First-principles data

[DFT-PBEsol] Mg2CaSb2 (space group P-3m1), -1% biaxial strain in the (0001) plane: unit-cell parameter a = 4.596 angstrom, c = 7.513 angstrom, density ρ = 4.013 g/cm³, average nearest-neighbor distance ⟨dNN⟩ = 2.902 angstrom, shortest Sb nearest-neighbour distance = 2.824 angstrom, maximum first-shell bond length around antimony = 3.216 angstrom [experiment: unstrained Mg2CaSb2 (Al2CaSi2 type, P-3m1): density = 3.95 g/cm³ (direct density measurement); unstrained Mg2CaSb2 (CaAl2Si2 type, trigonal, P-3m1): a = 4.66, c = 7.58 Å (literature diffraction)]
[DFT-r2SCAN] cubic rubidium selenide: unit-cell parameter a = 8.052 angstrom, density ρ = 3.179 g/cm³, average nearest-neighbor distance ⟨dNN⟩ = 3.487 angstrom [experiment: a = 8.019 Å (diffraction), density = 3.22 g/cm³]
[DFT-PBEsol] zinc-blende gallium arsenide (space group F-43m): unit-cell parameter a = 5.664 angstrom, density ρ = 5.287 g/cm³, average nearest-neighbor distance ⟨dNN⟩ = 2.453 angstrom, average nearest-neighbor distance around As (CN = 4) = 2.453 angstrom [experiment: a = 5.65 Å (300 K), density = 5.32 g/cm³ (zincblende, 300 K)]
[DFT-PBEsol] Al4Sr (space group I4/mmm): unit-cell parameter a = 4.410 angstrom, c = 11.19 angstrom, density ρ = 2.984 g/cm³, average nearest-neighbor distance ⟨dNN⟩ = 2.779 angstrom [experiment: a = 4.46 Å (BaAl4 type (D1_3), X-ray diffraction), density = 2.948 g/cm³ (X-ray density)]
[DFT-PBEsol] NaCl-type potassium hydride: unit-cell parameter a = 5.604 angstrom, density ρ = 1.514 g/cm³, average nearest-neighbor distance ⟨dNN⟩ = 2.802 angstrom [experiment: a = 5.711 Å (rock salt), density = 1.47 g/cm³ (B1)]
[DFT-PBEsol] ordered Cd0.5Hg0.5S (space group P3m1), at 4 GPa: unit-cell parameter a = 4.070 angstrom, c = 6.621 angstrom, density ρ = 6.595 g/cm³, average nearest-neighbor distance ⟨dNN⟩ = 2.485 angstrom, shortest S nearest-neighbour distance = 2.479 angstrom, maximum first-shell bond length around sulfur = 2.501 angstrom
[DFT-PBEsol] aluminum nitride (space group F-43m): unit-cell parameter a = 4.380 angstrom, density ρ = 3.240 g/cm³, average nearest-neighbor distance ⟨dNN⟩ = 1.897 angstrom, average nearest-neighbor distance around N (CN = 4) = 1.897 angstrom [experiment: a = 4.38 Å (zincblende, metastable polytype); AlN (wurtzite, P63mc): density = 3.25 g/cm³ (300 K)]
[DFT-PBEsol] Ti2CS (space group P6_3/mmc), -1% biaxial strain in the (0001) plane: unit-cell parameter a = 3.133 angstrom, c = 11.21 angstrom, density ρ = 4.870 g/cm³, average nearest-neighbor distance ⟨dNN⟩ = 2.214 angstrom, shortest S nearest-neighbour distance = 2.471 angstrom, maximum first-shell bond length around sulfur = 2.471 angstrom [experiment: unstrained Ti2CS (211 MAX phase, P63/mmc): density = 4.62 g/cm³; unstrained Ti2CS (hexagonal, P63/mmc): a = 3.21, c = 11.2 Å]
[DFT-PBEsol] galena (PbS) (space group Fm-3m): unit-cell parameter a = 5.908 angstrom, density ρ = 7.707 g/cm³, average nearest-neighbor distance ⟨dNN⟩ = 2.954 angstrom, average nearest-neighbor distance around S (CN = 6) = 2.954 angstrom [experiment: a = 5.94 Å (cubic), density = 7.5 g/cm³ (300 K)]
[DFT-PBEsol] half-Heusler PdScSb (space group F-43m): unit-cell parameter a = 6.294 angstrom, density ρ = 7.277 g/cm³, average nearest-neighbor distance ⟨dNN⟩ = 2.725 angstrom, average nearest-neighbor distance around Pd (CN = 8) = 2.725 angstrom
[DFT-PBEsol] ordered Hf0.5Zr0.5C (space group P4/nmm): unit-cell parameter a = 3.280 angstrom, c = 9.275 angstrom, density ρ = 9.777 g/cm³, average nearest-neighbor distance ⟨dNN⟩ = 2.304 angstrom
[DFT-PBEsol] MoW2 (space group P-3m1): unit-cell parameter a = 4.451 angstrom, c = 2.724 angstrom, density ρ = 16.47 g/cm³, average nearest-neighbor distance ⟨dNN⟩ = 2.724 angstrom
[DFT-r2SCAN] rhombohedral sodium azide, at 10 GPa: unit-cell parameter a = 3.221 angstrom, c = 15.21 angstrom, density ρ = 2.369 g/cm³, average nearest-neighbor distance ⟨dNN⟩ = 1.455 angstrom, shortest N nearest-neighbour distance = 1.171 angstrom, maximum first-shell bond length around nitrogen = 1.171 angstrom [experiment: NaN3 (R-3m) at ambient pressure: a = 3.646, c = 15.223 Å (diffraction); NaN3 (hexagonal, R-3m) at ambient pressure: density = 1.853 g/cm³]
[DFT-PBEsol] L12 TaRh3 (space group Pm-3m): unit-cell parameter a = 3.846 angstrom, density ρ = 14.29 g/cm³, average nearest-neighbor distance ⟨dNN⟩ = 2.720 angstrom, average nearest-neighbor distance around Ta (CN = 12) = 2.720 angstrom [experiment: a = 3.86 Å]
[DFT-PBEsol] rock-salt AgBr (space group Fm-3m), at 4 GPa: unit-cell parameter a = 5.553 angstrom, density ρ = 7.284 g/cm³, average nearest-neighbor distance ⟨dNN⟩ = 2.776 angstrom, shortest Br nearest-neighbour distance = 2.776 angstrom, maximum first-shell bond length around bromine = 2.776 angstrom, volume change = -6.215 % [experiment: AgBr (Fm-3m) at ambient pressure: density = 6.477 g/cm³; AgBr (sodium chloride structure, Fm-3m) at ambient pressure: a = 5.77 Å (298 K)]
[DFT-PBEsol] MgZnSe2 (space group R-3m), +2% biaxial strain in the (0001) plane: unit-cell parameter a = 3.869 angstrom, c = 18.34 angstrom, density ρ = 5.188 g/cm³, average nearest-neighbor distance ⟨dNN⟩ = 2.689 angstrom, shortest Mg nearest-neighbour distance = 2.744 angstrom, maximum first-shell bond length around magnesium = 2.744 angstrom